Computed values

[HISS] Nb2WS5Se (Cm), neutral vacant Nb site, supercell of 36 atoms: mean density of states in a window of roughly ±0.4 eV centred on EF = 0.360 states/eV per atom
[BEEF-vdW] Ir3NiSi2 (Pmc21), Al substituting for Si (next to 9 Ir and 1 Ni), 1 in 8: mean density of states in a window of roughly ±0.4 eV centred on EF = 0.617 states/eV per atom
[r2SCAN meta-GGA] Pd2AlS3 (palladium aluminum sulfide) (Cm): mean density of states in a window of roughly ±0.4 eV centred on EF = 0.292 states/eV per atom
[HSE06 hybrid DFT] CrRh2Ni5 intermetallic (Pbam), neutral Cr-on-Ni antisite defect (site 2 of 3), supercell of 32 atoms: mean density of states in a window of roughly ±0.4 eV centred on EF = 0.746 states/eV per atom
[r2SCAN meta-GGA] MgHfZn11 intermetallic (P-1), Al on the Zn site (next to 10 Zn), 1 out of 22: mean density of states in a window of roughly ±0.4 eV centred on EF = 0.216 states/eV per atom
[PBEsol+SOC] Gd3S4 (gadolinium sulfide) (I-43d): mean density of states in a window of roughly ±0.4 eV centred on EF = 1.770 states/eV per atom, max. atomic spin moment ms = 6.561 μB, largest absolute orbital contribution to an atom's magnetic moment = 0.301 μB
[vdW-DF2] Ru2PtAl3 intermetallic (Cmmm): mean density of states in a window of roughly ±0.4 eV centred on EF = 0.313 states/eV per atom
[HSE06 hybrid DFT] YScSe2 (P4/mmm): mean density of states in a window of roughly ±0.4 eV centred on EF = 0.502 states/eV per atom
[OFR2] RuAl6 intermetallic (Cmcm), In on the Al site (site 3 of 3), 1 out of 24: mean density of states in a window of roughly ±0.4 eV centred on EF = 0.278 states/eV per atom
[HSE06 hybrid DFT] Sc5AsTe5 (C2/m), neutral vacant Te site (site 3 of 3), supercell of 33 atoms: mean density of states in a window of roughly ±0.4 eV centred on EF = 0.369 states/eV per atom
[MN15-L] ordered Zr0.25Ti0.75Sb0.5P0.5 (P3m1): mean density of states in a window of roughly ±0.4 eV centred on EF = 0.379 states/eV per atom
[r2SCAN meta-GGA] Sr6In2NF (Fm-3m) (remark: doubtful): mean density of states in a window of roughly ±0.4 eV centred on EF = 0.613 states/eV per atom
[BEEF-vdW] CrIn2Se2S2 (Imma): mean density of states in a window of roughly ±0.4 eV centred on EF = 0.339 states/eV per atom, spin polarization ratio near the Fermi energy = -5.78 %, max. atomic spin moment ms = 3.024 μB
[DFT-LDA] A15 V3Sn, Ti on the Sn site, with 25% titanium: mean density of states in a window of roughly ±0.4 eV centred on EF = 1.198 states/eV per atom
[r2SCAN meta-GGA] Ir3RhSi4 (Pm), neutral Si vacancy (site 3 of 4), 32-atom cell: mean density of states in a window of roughly ±0.4 eV centred on EF = 0.419 states/eV per atom
[r²SCAN+D3(BJ)-ATM] La2Pd4GaAs3 (lanthanum palladium gallium arsenide) (C222), Au on the Pd site (site 3 of 3), 1 out of 12: mean density of states in a window of roughly ±0.4 eV centred on EF = 0.425 states/eV per atom
[MVS] Sc4InN3 (scandium indium nitride) (P63/mmc), Ta on the Sc site (3-fold site), 1 out of 24: mean density of states in a window of roughly ±0.4 eV centred on EF = 0.237 states/eV per atom
[DFT (PBEsol)] Mn3Co4Ni5 intermetallic (Amm2): mean density of states in a window of roughly ±0.4 eV centred on EF = 1.401 states/eV per atom, spin polarization ratio near the Fermi energy = 29.90 %, max. atomic spin moment ms = 2.513 μB
[r2SCAN meta-GGA] Ba2MgCu3Sb4 (barium magnesium copper antimonide) (C222), Au on the Cu site (4-fold site), 1 out of 9: mean density of states in a window of roughly ±0.4 eV centred on EF = 0.144 states/eV per atom
[r2SCAN meta-GGA] CaLaCo4P4 (P4/mmm), neutral La-on-Co antisite, 40-atom cell: mean density of states in a window of roughly ±0.4 eV centred on EF = 0.503 states/eV per atom, spin polarization ratio near the Fermi energy = 9.09 %, total magnetic moment per cell = 9.69 μB, max. atomic spin moment ms = 1.051 μB
[SG4] TaWRu6 intermetallic (P4/mmm): mean density of states in a window of roughly ±0.4 eV centred on EF = 1.027 states/eV per atom
[r²SCAN-L] Cu3Au-type MnPt3: mean density of states in a window of roughly ±0.4 eV centred on EF = 0.780 states/eV per atom, spin polarization ratio near the Fermi energy = 21.63 %, max. atomic spin moment ms = 3.914 μB [lab value: ordered moment 3.6 μB (for Mn, 77 K, neutron diffraction with magnetization)]
[DFT (PBEsol)] Ca2Ni4ZnP3 (calcium nickel zinc phosphide) (P-4m2), neutral interstitial C, supercell of 30 atoms: mean density of states in a window of roughly ±0.4 eV centred on EF = 0.457 states/eV per atom
[DFT-LDA] MgVGaO4 (magnesium vanadium gallium oxide) (Imma): mean density of states in a window of roughly ±0.4 eV centred on EF = 0.387 states/eV per atom, spin polarization ratio near the Fermi energy = 86.66 %, max. atomic spin moment ms = 1.722 μB
[MS1] MgLaSc2Pd4 intermetallic (R-3m), Hf on the Sc site, 1 out of 8: mean density of states in a window of roughly ±0.4 eV centred on EF = 0.616 states/eV per atom
[vdW-DF2] Ba4Zn3Ge (barium zinc germanide) (Pmm2): mean density of states in a window of roughly ±0.4 eV centred on EF = 0.926 states/eV per atom
[SOGGA] La5Ge2Sb (Fmmm), neutral native Ge interstitial, supercell of 32 atoms: mean density of states in a window of roughly ±0.4 eV centred on EF = 0.997 states/eV per atom
[HSE12s] Fe2Si (iron silicide) (P-3m1), As on the Si site, 1 out of 12: mean density of states in a window of roughly ±0.4 eV centred on EF = 0.309 states/eV per atom, spin polarization ratio near the Fermi energy = -45.11 %, total magnetic moment per cell = 59.58 μB, max. atomic spin moment ms = 3.151 μB
[r2SCAN meta-GGA] Cr3C2 (chromium carbide) (Cmcm), Mo on the Cr site (site 2 of 2), 1 out of 18: mean density of states in a window of roughly ±0.4 eV centred on EF = 0.736 states/eV per atom
[DFT (PBEsol)] LaCu7O12 (lanthanum copper oxide) (Im-3), Cd on the Cu site (6-fold site), 1 out of 14: mean density of states in a window of roughly ±0.4 eV centred on EF = 0.457 states/eV per atom
[HISS] CaPd4Al6 (P-6m2): mean density of states in a window of roughly ±0.4 eV centred on EF = 0.277 states/eV per atom
[DFT (PBEsol)] Y3Ni2Zn intermetallic (P4/mmm), neutral interstitial H, supercell of 24 atoms: mean density of states in a window of roughly ±0.4 eV centred on EF = 0.667 states/eV per atom